Simulation summary

DFT-HSE06 run on K2IrO4 in C2/m finished: electronic DOS in a window of about ±0.4 eV centered on the Fermi energy = 0.009 states/eV per atom
HISS run on tetragonal Ag2InGaTe4 in I-42m, tetragonal, Al at the In position, 1 of 4 replaced finished: computed maximum gap around the Fermi energy = 1.063 eV, computed energy of the lowest unoccupied state relative to the highest occupied state = 1.063 eV; vs observed: AgGa0.5In0.5Te2 (alloy, I-42d): band gap 1.16 eV (film, 295 K, optical absorption edge)